First-principles data

formula, symmetry, case, functional, remark, result, lab value
cubic dilithium sulfide (Li2S), Pn-3m, -, PBE+D3, doubtful: it includes the strain energy of another functional's geometry, E_form -1.06 eV/atom, Li2S (Fm-3m): formation enthalpy = -441.4 kJ/mol (298 K)
indium(II) sulfide (InS), -, "two-dimensional structure, lattice fixed to that of InSe", PET-MAD-S 1.6 (machine-learned potential), without LO-TO splitting, highest Γ-point phonon frequency 266 cm^-1, -